crystal & symmetry & system & method & remark & result & lab value \\
\hline
rock-salt ZrS & Fm-3m & - & DFT (PBEsol) & - & heat of formation -1.54 eV atom⁻¹ & - \\
Al5P4Sb & I-4 & - & GFN1-xTB (tight binding) & - & atomic volume 21.9 Å^3/atom & - \\
body-centered cubic niobium & - & under 12 GPa & MACE-MPA-0 (machine-learned potential) & - & atomic volume 17.1 Å^3/atom & Nb (Im-3m) at ambient pressure: volume = 18.56 Å³/atom (diffraction) \\
1T-SnSe2 & P-3m1 & - & DFT (PBE) & - & calculated smallest direct gap 0.797 eV & smallest direct gap = 1.62 eV (CdI2 type, single crystal, 300 K, forbidden direct transitions, optical absorption edge) \\
Al$_{3}$As$_{2}$Sb & No. 44 & - & DFT-LDA & - & lowest zone-centre optic mode frequency (negative when imaginary) 75.58 cm-1 & - \\
GaAlO$_{3}$ & No. 148 & ε = +2.4% along [0001], all other strain components zero & HSE06@PBE & - & calculated bandgap 5.20 eV & GaAlO3 (alloy, R-3c): band gap = 6.45 eV (film, XPS energy-loss onset) \\
VMoSe3Te & P3m1 & - & r2SCAN meta-GGA & - & magnetic moment 0.17 Bohr magnetons per atom & - \\
Ni5S8 & C2/m & +2% biaxial strain in the (001) plane & DFT (PBE) & - & calculated bandgap 0.00 eV & - \\
TiPtSe$_{2}$Te$_{2}$ & No. 156 & - & AM05 & doubtful: the average over energy may be far from the value at the Fermi level itself, and can even change the other way & electronic density of states near the Fermi level (within about 0.4 eV) 0.410 states/eV per atom & - \\
ferroelectric orthorhombic zirconium dioxide & - & uniaxial [100] strain of -2.4% & DFT (PBEsol) & - & calculated smallest direct gap 3.978 eV & unstrained ZrO2 (monoclinic, P21/c): smallest direct gap = 5.3 eV (electron energy loss spectroscopy) \\
lithium tantalate & No. 127 & - & DFT (PBE) & - & calculated bandgap 2.50 eV & LiTaO3 (R3c): band gap = 4.7 eV \\
MnCo$_{2}$Ni & No. 123 & - & DFT-LDA & - & magnetic moment 0.81 Bohr magnetons per atom & - \\